Simulation summary

Formula; Space group; experiment; Theory; Remark; Average volume per atom [A^3/atom]
fcc Au; -; volume 16.88 Å³/atom (293 K, diffraction); PBE; -; 17.9
monoclinic HfSnSe4; C2; -; PET-OMat-S+D3(BJ) (machine-learned potential); -; 29.8
zinc-blende Si0.5Ge0.5; F-43m; -; PW91; -; 22.1
orthorhombic TiW2ReS8; Pmm2; -; GFN1-xTB (tight binding); doubtful: it relaxed to a cell whose proportions differ from the given one's by over 8%; 16.8
rhombohedral Co2TiSnO6; R3; -; MACE-MPA-0 (machine-learned potential); -; 11.3
monoclinic ordered GaP0.75As0.25; Cm; -; PBEsol; -; 20.7
monoclinic Ni3Al4; C2/m; -; PBEsol; -; 14.0
orthorhombic TiN; Immm; TiN (Fm-3m): volume 9.49 Å³/atom (diffraction); PET-MAD-S 1.6 (machine-learned potential); -; 9.5
monoclinic ordered Hf0.25Zr0.25Ti0.5O2; P2; -; SevenNet-0 (machine-learned potential); -; 13.2
HfZr3NbN5; Imm2; -; MACE-MPA-0 (machine-learned potential); -; 11.9
cubic Al3Co; Pm-3m; -; LDA; -; 13.0
trigonal ordered Cd0.5Hg0.5Se; P3m1; -; Stillinger-Weber (force field); -; 27.9
hexagonal delafossite CuScO2; -; volume 12.78 Å³/atom (11 K, diffraction); rigid-ion Morse (force field); -; 12.7
WAl12; Im-3; -; PET-OMat-S (machine-learned potential); -; 16.8
YZrCl2; R3m; -; PBE+D3(BJ); -; 24.6
α-MgH2; P4_2/mnm; volume 10.27 Å³/atom (diffraction); r2SCAN; -; 10.0
orthorhombic KScBr4; Cmmm; -; PBE; -; 37.0
cubic Al3BP4; P-43m; -; PBEsol+D3; -; 18.0
Cu; Fm-3m; volume 11.81 Å³/atom (diffraction); PBE; -; 12.1
rock-salt BaS; Fm-3m; volume 32.58 Å³/atom (diffraction); LDA; -; 31.0
trigonal Mn3FeTe4; P-3m1; -; SevenNet-0 (machine-learned potential); -; 21.5
alpha-Al2O3; -; volume 8.47 Å³/atom (diffraction); MACE-MPA-0 (machine-learned potential); -; 8.7
orthorhombic ordered Sb2Se1.5S1.5; Pmn2_1; -; SevenNet-0+D3(BJ) (machine-learned potential); -; 24.8
hexagonal AlB3N4; P6_3mc; -; r2SCAN; -; 7.0